{"formula": "Ga7N4P2Sb", "sg": "R3m", "xc": "HSE12s", "atomic volume [Å^3/atom]": 16.1}
{"formula": "open-framework Si (Si24)", "sg": "Cmcm", "case": "-0.8% uniaxial strain along [001]", "xc": "r²SCAN", "atomic volume [Å^3/atom]": 21.5, "measured": "unstrained Si (Fd-3m): volume 20.02 Å³/atom (diffraction)"}
{"formula": "YTi2Al4", "sg": "I4/mmm", "xc": "MACE-MPA-0 (machine-learned potential)", "atomic volume [Å^3/atom]": 18.2}
{"formula": "CsRb3Gd4Te8", "sg": "R-3m", "xc": "HSE12", "atomic volume [Å^3/atom]": 38.8}
{"formula": "BaMg2Au2", "sg": "I4/mmm", "case": "+1.5% uniaxial strain along [001]", "xc": "r²SCAN", "atomic volume [Å^3/atom]": 25.3}
{"formula": "Cu3RuTi2", "sg": "Cmmm", "xc": "HSE", "atomic volume [Å^3/atom]": 13.5}
{"formula": "Mn6N2SnZn", "sg": "P4/mmm", "xc": "r²SCAN", "atomic volume [Å^3/atom]": 13.1}
{"formula": "ordered In0.8Ga0.2N", "sg": "I4/m", "case": "+1.6% uniaxial deformation along [100]", "xc": "r²SCAN", "atomic volume [Å^3/atom]": 12.1}
{"formula": "BaSrNH", "sg": "Cm", "case": "-1% biaxial strain in the (010) plane", "xc": "PET-MAD-S 1.6+D3(BJ) (machine-learned potential)", "atomic volume [Å^3/atom]": 20.6}
{"formula": "Fe2S2SeTe", "sg": "Pm", "xc": "GGA-PBEsol", "atomic volume [Å^3/atom]": 15.9}
{"formula": "K4O5W", "sg": "I4", "xc": "PBEsol+D3(BJ)-ATM", "atomic volume [Å^3/atom]": 16.5}
{"formula": "NiPt", "sg": "Pmma", "xc": "r²SCAN", "atomic volume [Å^3/atom]": 13.2}
{"formula": "Co4Ni2Pd5Pt", "sg": "P1", "case": "ordered P1 structure with 40% unlike-atom pairs", "xc": "r²SCAN", "atomic volume [Å^3/atom]": 13.2}
{"formula": "LiYBr4", "sg": "P2/m", "case": "+1% uniaxial strain along [010]", "xc": "HSE06+D3", "atomic volume [Å^3/atom]": 30.5}
{"formula": "EuHgPb", "sg": "P63mc", "xc": "GGA-PBEsol", "atomic volume [Å^3/atom]": 27.8}
{"formula": "CuTlS2", "sg": "P-4m2", "xc": "r²SCAN", "atomic volume [Å^3/atom]": 22.3, "measured": "CuTlS2 (I-42d): volume 21.87 Å³/atom (diffraction)"}